Measurements on bulk PbO (P4/nmm) find a smallest direct gap of 2.84 eV (300 K, optical absorption). vdW-DF-C09 predicts that a 2D sheet of α-PbO (2 ML) has a calculated minimum vertical band gap of 2.130 eV. HSE06@PBE predicts that Li1 P1 S4 Zn1 in I-4, No. 82 has a calculated minimum vertical band gap of 4.245 eV. HSE06@PBE predicts that P1 S3 Zn1 in C2/m, No. 12 has a calculated minimum vertical band gap of 3.503 eV. When InP (P63mc) is measured, the band gap is 1.42 eV (nanostructure, 300 K, photoluminescence). HSE06@PBE gives the (11-20) surface of wurtzite InP in P6_3mc, No. 186 (thickness t = 6.2 Å) a calculated minimum vertical band gap of 2.116 eV. revPBE gives Hf2 S4 Te2 Zr1 in C2/m, No. 12 a calculated minimum vertical band gap of 0.836 eV. rev-vdW-DF2 predicts that a 2D sheet of Bi1 Sb1 Se1 Te2 in R3m, No. 160 (layer number N = 1) has a calculated minimum vertical band gap of 1.060 eV. revPBE gives the (010) surface of Sb4 Se1 Te5 in C2/m, No. 12 (thickness t = 8.5 Å) a calculated minimum vertical band gap of 1.006 eV. In experiments on LaGaO3 (orthorhombic perovskite, Pnma), the band gap is 4.4 eV. revPBE+D3(BJ) gives rhombohedral perovskite LaGaO3 a calculated minimum vertical band gap of 3.452 eV. HSE06@PBE gives a sheet of Mo4SSe7 in Cm (2 layers) a calculated minimum vertical band gap of 1.725 eV. HSE03 gives the (100) surface of Hf1 O4 Ti1 in I-4m2, No. 119 (thickness t = 3.9 Å) a calculated minimum vertical band gap of 5.380 eV. HSE06@PBE predicts that the (001) surface of thenardite (Na2SO4) (thickness t = 15.4 Å) has a calculated minimum vertical band gap of 6.668 eV. In the lab, bulk SiO2 (P42/mnm) shows an optical gap of 8.75 eV (single crystal, 290 K, optical absorption threshold). r²SCAN gives the (110) surface of beta-cristobalite SiO2 in I-42d, No. 122 (thickness t = 8.8 Å) a calculated minimum vertical band gap of 4.354 eV. Measurements on GaSe (P63mc) find a band gap of 2.3 eV (film, 3 layers, 77 K, scanning tunnelling spectroscopy). LDA gives a 2D sheet of δ-GaSe in P6_3mc, No. 186 (2 ML) a calculated minimum vertical band gap of 1.535 eV. WC gives the (11-20) surface of Ga5As4Sb in R3m (4.1 Å film) a calculated minimum vertical band gap of 1.735 eV. HSE06 gives the (11-20) surface of In3 N1 P2 in P3m1, No. 156 (thickness t = 7.9 Å) a calculated minimum vertical band gap of 1.458 eV. HSE03 gives Ca1 I6 Mg2 in C2/m, No. 12 a calculated minimum vertical band gap of 4.281 eV.